DFT results

Within RPA@r2SCAN, PtCuGaAl (F-43m) is found to have a formation energy from the elements of -0.5 eV/atom.
VSn2 (Fddd) was studied in r²SCAN, where its formation energy from the elements equals 0.0 eV/atom.
BaYCu2Ga2 (P-3m1) was studied in r²SCAN, where its formation energy from the elements equals -0.4 eV/atom.
hexagonal V3CrC2N2 (P-6m2) was studied in GGA-PBEsol, where its formation energy from the elements equals -0.6 eV/atom.
Within PET-MAD-S 1.6 (machine-learned potential), monoclinic InSeS (P21/c) is found to have a formation energy from the elements of -0.5 eV/atom.
tetragonal Ag2Cu4MoTi (P-4m2) was studied in r2SCAN+rVV10 (remark: doubtful: it includes the strain energy of another functional's geometry), where its formation energy from the elements equals 0.4 eV/atom.
Within SevenNet-l3i5 (machine-learned potential), tetragonal AgIr8 (I4/mmm) is found to have a formation energy from the elements of 0.1 eV/atom.
Within LDA, rhombohedral BiTlNaCs (R3m) is found to have a formation energy from the elements of -0.4 eV/atom.
monoclinic SrRaSTe (Cm) was studied in HSE, where its formation energy from the elements equals -2.0 eV/atom.
Within PET-MAD-S 1.6 (machine-learned potential), trigonal ordered In0.25Ga0.75Sb0.5As0.5 (P3m1) is found to have a formation energy from the elements of -0.3 eV/atom.
tetragonal barium yttrium tantalate (P4/mmm) was studied in WC (remark: doubtful: it includes the strain energy of another functional's geometry), where its formation energy from the elements equals -3.3 eV/atom.
Within MS-B86bl, tetragonal Al4Ni2CoTa (P4/mmm) is found to have a formation energy from the elements of -0.4 eV/atom.
Within MACE-MPA-0 (machine-learned potential), tetragonal NiCoFe2 (P4/mmm) is found to have a formation energy from the elements of 0.0 eV/atom.
Within GGA-PBEsol, Mg5HgO6 (C2/m) is found to have a formation energy from the elements of -2.3 eV/atom.
rhombohedral ordered VSe1.5Te0.5 (R3m) was studied in rVV10, where its formation energy from the elements equals -0.5 eV/atom.
Within SCAN, Cd3Zn3Se5Te (P3m1) is found to have a formation energy from the elements of -0.7 eV/atom.
Within LDA, trigonal Ti2TaS2Se4 (P3m1) (remark: doubtful: it includes the strain energy of another functional's geometry) is found to have a formation energy from the elements of -1.1 eV/atom.
tetragonal Cu2KPO4 (I-42m) was studied in MACE-MPA-0 (machine-learned potential), where its formation energy from the elements equals -1.6 eV/atom.
Within HSE, tetragonal Al4CuIr3 (I4/mmm) (I4/mmm site ordering, fraction of unlike pairs = 42%) (remark: doubtful: it includes the strain energy of another functional's geometry) is found to have a formation energy from the elements of -0.9 eV/atom.
C2H8ClNOPb (P-1) was studied in HSE06+D3(BJ), where its formation energy from the elements equals -0.1 eV/atom.
Within HSE, tetragonal Ga3Lu (I4/mmm) (remark: doubtful: it includes the strain energy of another functional's geometry) is found to have a formation energy from the elements of -0.5 eV/atom. Measurements on Ga3Lu (Pm-3m) find a formation enthalpy of -209 kJ/mol (high-temperature direct synthesis calorimetry).
Within r²SCAN, Ba4CuAuBi2 (P4/mmm) is found to have a formation energy from the elements of -0.8 eV/atom.
Within LDA, cubic VInAgF6 (F-43m) is found to have a formation energy from the elements of -2.3 eV/atom.
orthorhombic PtCs2Te2 (Immm) was studied in r²SCAN (remark: doubtful: it includes the strain energy of another functional's geometry), where its formation energy from the elements equals -1.0 eV/atom.